With r²SCAN, we obtain for PaCO (space group C2/m, no. 12) a cell volume per atom of 13.3 Å³/atom.
Calculations on RhLaSi (space group P2₁3, no. 198) with GGA-PBEsol yield a resistivity anisotropy ρ_max/ρ_min of 1.00, an intrinsic (phonon-limited) resistivity along the easy transport direction at 300 K of 87.38 μΩ·cm, a 300 K nanowire resistivity for a square cross section 8 nm on a side of 130.1 μΩ·cm, an electron mean free time in the Drude model at 300 K of 12.3 fs, a PBEsol plasma energy of 2.13 eV and a resistivity due to phonon scattering at 77 K, calculated with Ziman's formula of 16.88 μΩ·cm.
With r²SCAN, we obtain for CrLuB₄ (space group Cmmm, no. 65) an E_form of -0.73 eV per atom.
With r²SCAN, we obtain for NaNbTeS (space group R3m) a cell volume per atom of 21.4 Å³/atom.
Calculations on galena (PbS) with r²SCAN yield a splitting between the top two valence bands at the VBM of 1.82 eV, a smallest vertical gap to the next band up among states near the conduction band edge of 1.47 eV and a smallest separation ΔE_min to the next band for near-edge hole states of 1.73 eV.
With r²SCAN+rVV10, averaged at 300 K, we obtain for PbRb₂O₂ (space group P1̄, no. 2) an average hole effective mass of 3.10 m0.
With r²SCAN, of the electrons alone, at long wavelengths, we obtain for wurtzite MgS (space group P6₃mc, no. 186) a real part of the refractive index of 1.938 and a linear birefringence of 0.023. Measurements on MgS (B1, Fm-3m) find a refractive index of 2.271 (at 589 nm).
With a learned potential, Reuss's bound at 300 K, on a structure that the potential relaxed and DFT didn't, we obtain for GaNb₅Sb₂ (space group I4/mcm, no. 140) a MLIP-predicted bulk modulus (Reuss average) at 300 K of 168.4 GPa.
Calculations on PtPdLi₂H₂ (space group P4/mmm, no. 123) with r²SCAN yield an intrinsic (phonon-limited) resistivity along the easy transport direction at 300 K of 2.32 μΩ·cm.
Calculations on CsTaP₂O₈ (space group P2₁/m, no. 11) with r²SCAN+rVV10 yield a cell volume per atom of 16.8 Å³/atom.
Calculations on In₄Sr (space group Imma, no. 74) with r²SCAN yield a magnetization M of 0.00 Bohr magnetons per atom.
With HSE, we obtain for BiF₅ (space group I4/m, no. 87) a magnetization M of 0.00 Bohr magnetons per atom.
Calculations on AgAlGe (space group Ama2) with r²SCAN yield a calculated band-gap energy of 0.00 eV.
Calculations on CdAuMg (space group I4mm, no. 107) with GGA-PBEsol yield a magnetization M of 0.00 Bohr magnetons per atom.
With GGA-PBEsol, we obtain for Li2CuSi (space group F-43m) a cell volume per atom of 12.0 Å³/atom.
Calculations on NbSe (space group P6̄m2, no. 187) with r²SCAN+rVV10 yield a magnetization M of 0.00 Bohr magnetons per atom.
With GGA-PBEsol, we obtain for PtBa₂ (space group P3̄m1, no. 164) an intrinsic (phonon-limited) resistivity along the easy transport direction at 300 K of 20.49 μΩ·cm, a resistivity anisotropy ρ_max/ρ_min of 1.49, a resistivity due to phonon scattering at 77 K, calculated with Ziman's formula of 5.32 μΩ·cm, a temperature coefficient of resistivity (TCR) due to electron-phonon scattering at 300 K of 0.34 % per K, an electron mean free time in the Drude model at 300 K of 31.2 fs and a PBEsol plasma energy of 2.61 eV.
Calculations on SrS₃ (space group Pc, no. 7) with PET-OMAD yield a MLIP-predicted thermal pressure coefficient αK_T at 300 K of 1.76 MPa/K.
Calculations on BCl₃ (space group P6₃/m, no. 176) with r²SCAN+rVV10 yield a theoretical density of 1.96 g/cc, an energy above the lowest-energy combination of other phases of -419 meV per atom and a cohesive energy of 3.73 eV per atom. Experimentally, BCl3 (hexagonal, P63) has a density of 1.8 g/cm³ (calculated from unit cell).
With r²SCAN+U, we obtain for CoTlO₂ (space group R3̄m, no. 166) a cell volume per atom of 12.0 Å³/atom.
Calculations on PtCs₂F₆ (space group P3̄m1, no. 164) with r²SCAN yield a static εr of 5.7.
With r²SCAN, we obtain for OsNaO₃ (space group Pm3̄m, no. 221) a calculated band-gap energy of 0.33 eV. As measured, OsNaO3 (Pnma) has a band gap of 0.1 eV (extrapolated to 0 K, by optical conductivity).
With HSE06+D3, we obtain for Ge2H (space group R-3m) an E_form of 0.10 eV per atom.
With r²SCAN+rVV10, we obtain for Nb₆KS₈ (space group P3̄, no. 147) a max. eigenvalue of the ωp tensor of 3.76 eV and a range of the plasma energy ħω_p over all directions (highest minus lowest) of 3.19 eV.
With HSE, we obtain for B₂O₃ (space group C2, no. 5) a calculated minimum direct band gap of 8.28 eV.
Calculations on InAu₂TlS₄ (space group P2/m, no. 10) with r²SCAN yield a cell volume per atom of 24.9 Å³/atom.
With r²SCAN+D4, we obtain for β-SbBr₃ a highest ¹²¹Sb NQR frequency of 83.0 MHz.
Calculations on Sr3OI3Cl (space group P-1) with r²SCAN+rVV10 yield a magnetization M of 0.00 Bohr magnetons per atom.
With isotropic Eliashberg theory in PBEsol, we obtain for BaInGe (space group P3m1) a Tc (isotropic Migdal–Eliashberg) of 2.1 K.
Calculations on MoNbLiO₆ (space group R3, no. 146) with r²SCAN yield a cell volume per atom of 11.7 Å³/atom.
Calculations on Ti2O3 (space group Cmcm) with r²SCAN+rVV10 yield a theoretical density of 5.06 g/cc, an energy above the lowest-energy combination of other phases of 94 meV per atom, a cohesive energy of 6.82 eV per atom and a D(EF) of 0.14 per eV per atom. In experiments on Ti2O3 (R-3c), the density is 4.53 g/cm³ (298 K) and the cohesive energy is 6.7 eV per atom (heat of atomization of crystalline solid).
With the Bethe-Salpeter equation (on r²SCAN's bands), we obtain for MnSr₂LiH₆ (space group P3̄m1, no. 164) an Eb^BSE (lowest singlet exciton) of 1.101 eV, an energy of the first non-dark singlet exciton relative to the lowest singlet of 584 meV and a ΔEST of 410.4 meV.